First-principles data

| Formula | Symmetry | System | Functional | Remark | Result | experimental value |
|---|---|---|---|---|---|---|
| Fe5Co3 | P4/mmm | neutral Co vacancy (site 1 of 2), 32-atom cell | DFT (PBEsol) | - | average DOS within approximately ±0.4 eV of the Fermi level 0.674 states/eV per atom; DOS spin polarization near E_F -26.91 %; total spin magnetic moment of the cell 70.98 μB; highest spin magnetic moment among all atomic sites 2.766 μB | - |
| rhombohedral lanthanum iron aluminum oxide LaFeAl₂O₆ | R3 | V_Al⁰ center (site 2 of 2), 40-atom host supercell, chemical potentials taken from the elemental phases | r²SCAN+rVV10 | not the ground state | defect formation energy 10.36 eV | - |
| monoclinic magnesium iridium phosphide MgIrP | P2₁/c | - | hybrid DFT (HSE06) | - | average DOS within approximately ±0.4 eV of the Fermi level 0.128 states/eV per atom | - |
| rhombohedral LiCa₃SbO₆ | R3̄c | Ge_Sb center, sublattice concentration 1/4 | DFT (r2SCAN) | - | a-axis length 9.319 angstrom; unit cell dimension c 10.77 angstrom; ⟨d⟩ from the doped site to its 6 NNs 1.900 angstrom; relative variation of the volume per atom -1.937 % | - |
| trigonal intermetallic Ru₃Co₂Ni(112̄0) | P3m1 | film thickness 3.9 Å | DFT (PBEsol) | - | average DOS within approximately ±0.2 eV of the Fermi level 1.339 states/eV per atom; DOS spin polarization near E_F -23.48 %; highest spin magnetic moment among all atomic sites 1.940 μB | - |
| triclinic Ag₄Zn₄AlGa₃Te₁₂ | P1 | - | r²SCAN+D4+SOC | doubtful: it includes the strain energy of another functional's geometry | mixing enthalpy with respect to Cm AgZnGaTe₃ and Cm AgZnAlTe₃ 0.177 meV/atom | - |
| cubic intermetallic NbNiSn(110) | F4̄3m | film thickness 12.6 Å | DFT (LDA) | - | work function φ 4.58 eV | - |
| hexagonal intermetallic UPtIn(101̄0) | P6̄2m | film thickness 18.9 Å | DFT (LDA) | - | calculated VBM–CBM gap 0.00 eV | - |
| trigonal magnesium yttrium sulfide MgY₂S₃(101̄0) | P3̄m1 | film thickness 9.8 Å | DFT (LDA) | doubtful | average DOS within approximately ±0.2 eV of the Fermi level 0.480 states/eV per atom | - |
| hexagonal intermetallic RuPb₈ | P6̄2m | - | DFT (PBEsol) | - | average DOS within approximately ±0.4 eV of the Fermi level 0.536 states/eV per atom; shear modulus (VRH average) 11.39 GPa; Young's modulus (Voigt–Reuss–Hill average) 31.72 GPa; single-crystal elastic constant C11 59.54 GPa; single-crystal elastic constant C12 42.68 GPa; single-crystal elastic constant C13 43.53 GPa | - |
| β-MgMoO₄ | - | P_Mg center (site 2 of 2), sublattice concentration 1/4 | DFT (r2SCAN) | - | calculated maximum bandgap in the neighbourhood of the Fermi energy 1.763 eV; calculated E_gap (HOMO-LUMO) 0.149 eV | MgMoO4 (C2/m): optical gap = 4.97 eV (the energy at which the edge's Urbach tails converge, from 100 to 500 K, by optical absorption, on a single crystal) |
| triclinic HSbS₂ | P1̄ | V_Sb⁰ center, 32 atoms per supercell | PBEsol+D3(BJ) | - | total spin magnetic moment of the cell 0.965 μB; highest spin magnetic moment among all atomic sites 0.118 μB | - |